| formula | symmetry | case | theory | remark | result | experiment |
|---|---|---|---|---|---|---|
| fergusonite LaNbO4 | C2/c | Zn_Nb, 1 in 4 | r²SCAN | - | calculated maximum bandgap in the neighbourhood of the Fermi energy 2.915 eV; calculated HOMO-LUMO gap 0.086 eV | LaNbO4 (C2/c): optical gap = 4.35 eV (from a fit that allows for excitons, at an unstated temperature, by diffuse reflectance, on a powder) |
| MgC2 | P4_2/mnm | Te_Mg, 25% Te | mBJ | - | calculated maximum bandgap in the neighbourhood of the Fermi energy 0.309 eV; calculated HOMO-LUMO gap 0.309 eV | - |
| TlCuZrSe3 | Cmcm | neutral V_Se (4-fold site), 36-atom cell | PBE0-1/3 | - | calculated maximum bandgap in the neighbourhood of the Fermi energy 2.418 eV; calculated HOMO-LUMO gap 2.418 eV | - |
| InAl7N8 | Cm | neutral V_Al (site 3 of 5), 32-atom cell | HSE06 | - | calculated maximum bandgap in the neighbourhood of the Fermi energy 1.381 eV; calculated HOMO-LUMO gap 1.371 eV; net spin magnetisation per cell 3 Bohr magnetons; maximum local spin moment 0.647 Bohr magnetons | - |
| SrScPO | Pmc2_1 | Cl_O, 1 in 8 | HSE06 | - | calculated maximum bandgap in the neighbourhood of the Fermi energy 1.730 eV; calculated HOMO-LUMO gap 0.000 eV | - |
| MgVO3 | Cmcm | W_V, 1 in 8 | BEEF-vdW | doubtful: the result may have an error that comes from the set-up or the analysis | calculated maximum bandgap in the neighbourhood of the Fermi energy 0.622 eV | - |
| La3VAlS7 | P63 | neutral S vacancy (site 1 of 3), 24-atom cell | PBE0 | not the ground state | calculated maximum bandgap in the neighbourhood of the Fermi energy 2.651 eV; calculated HOMO-LUMO gap 2.651 eV; net spin magnetisation per cell 6 Bohr magnetons; maximum local spin moment 2.517 Bohr magnetons | - |
| TiSe2O6 | R3 | - | r2SCAN0 | - | calculated maximum bandgap in the neighbourhood of the Fermi energy 4.801 eV; calculated HOMO-LUMO gap 4.801 eV | - |
| BaVO3Cl | Pnma | - | HISS | - | calculated maximum bandgap in the neighbourhood of the Fermi energy 4.546 eV; calculated HOMO-LUMO gap 4.546 eV | - |
| MgCd5Te6 | R3 | Mn_Cd (site 1 of 3), 1 in 10 | HSE06 | - | calculated maximum bandgap in the neighbourhood of the Fermi energy 1.823 eV; calculated HOMO-LUMO gap 1.823 eV; net spin magnetisation per cell 5 Bohr magnetons; maximum local spin moment 4.648 Bohr magnetons | - |
| InGaSeTe | - | Sb substituting for Se in a sheet, 1 in 9 | r2SCAN+D3(BJ)-ATM | - | calculated maximum bandgap in the neighbourhood of the Fermi energy 1.064 eV; calculated HOMO-LUMO gap 0.000 eV | - |
| BaAl2S2Se2 | Cccm | As_Se, 6.25% As | r2SCANh | - | calculated maximum bandgap in the neighbourhood of the Fermi energy 2.462 eV; calculated HOMO-LUMO gap 1.436 eV; net spin magnetisation per cell 1 Bohr magnetons; maximum local spin moment 0.422 Bohr magnetons | - |
| Al6PAs5 | C222 | Si_Al (next to 3 As and 1 P), 1 in 12 | HSE06 | - | calculated maximum bandgap in the neighbourhood of the Fermi energy 1.810 eV; calculated HOMO-LUMO gap 0.000 eV | - |
| GaAl5P4As2 | P3m1 | neutral V_P (site 4 of 4), 36-atom cell | PBEsol | doubtful: the moment doesn't fit the electron count, so bands are partly filled on this k-mesh | calculated maximum bandgap in the neighbourhood of the Fermi energy 0.296 eV; calculated HOMO-LUMO gap 0.000 eV | - |
| MgZn2O3 | P2_1/m | Cd_Zn (site 2 of 2), 1 in 8 | HSE06 | - | calculated maximum bandgap in the neighbourhood of the Fermi energy 3.275 eV; calculated HOMO-LUMO gap 3.275 eV | MgZn2O3 (alloy, P63mc): band gap = 3.99 eV (film, optical transmission) |
| NbMo2Se6 | - | neutral Se vacancy (next to 1 Mo and 2 Nb) in a sheet, 27-atom cell | HSE06+SOC | - | calculated maximum bandgap in the neighbourhood of the Fermi energy 0.699 eV; net spin magnetisation per cell 0.997 Bohr magnetons; maximum local spin moment 0.329 Bohr magnetons; maximum magnitude of the site-projected orbital moment 0.093 Bohr magnetons | - |
| InMnF3 | P-1 | - | HISS | not the ground state | calculated maximum bandgap in the neighbourhood of the Fermi energy 3.142 eV; calculated HOMO-LUMO gap 3.142 eV; maximum local spin moment 4.401 Bohr magnetons | - |
| BaYCuTe3 | Cmcm | Zn_Cu, 25% Zn | PBEsol | - | calculated maximum bandgap in the neighbourhood of the Fermi energy 0.468 eV; calculated HOMO-LUMO gap 0.000 eV | - |
| sillimanite (Al2SiO5) | Pnma | Te_Al (4-fold site), 1 in 16 | r2SCAN+D3(BJ)-ATM | doubtful: the cell isn't fully relaxed | calculated maximum bandgap in the neighbourhood of the Fermi energy 2.523 eV; calculated HOMO-LUMO gap 1.328 eV | undoped Al2SiO5 (Pnma): band gap = 9.1 eV (single crystal, XPS valence edge plus core-level electron energy loss onset) |
| Sr3CaO4 | Cmmm | Ba substituting for Ca, 1 in 4 | DSH | - | calculated maximum bandgap in the neighbourhood of the Fermi energy 6.229 eV; calculated HOMO-LUMO gap 6.229 eV | - |
| Rb2NaCrF6 | Fm-3m | Ba_Rb, 1 in 6 | HSE06 | - | calculated maximum bandgap in the neighbourhood of the Fermi energy 3.426 eV; calculated HOMO-LUMO gap 0.000 eV; net spin magnetisation per cell 10 Bohr magnetons; maximum local spin moment 2.969 Bohr magnetons | - |
| beta′-MoO3 | - | - | GW (G0W0@r2SCAN) | - | calculated maximum bandgap in the neighbourhood of the Fermi energy 2.529 eV; calculated HOMO-LUMO gap 2.529 eV | MoO3 (orthorhombic alpha-MoO3, Pnma): band gap = 3.2 eV |
| 15R-SiC | - | Sn_Si (site 3 of 5), 1 in 20 | r2SCAN+SOC | - | calculated maximum bandgap in the neighbourhood of the Fermi energy 2.131 eV; calculated HOMO-LUMO gap 2.131 eV | undoped SiC (15R, R3m): band gap = 3.05 eV (indirect, exciton gap) |
| AgBi3O4Br2 | Amm2 | Pb_Bi (site 2 of 3), 1 in 9 | HSE06 | - | calculated maximum bandgap in the neighbourhood of the Fermi energy 2.021 eV; calculated HOMO-LUMO gap 2.021 eV; net spin magnetisation per cell 1 Bohr magnetons; maximum local spin moment 0.488 Bohr magnetons | - |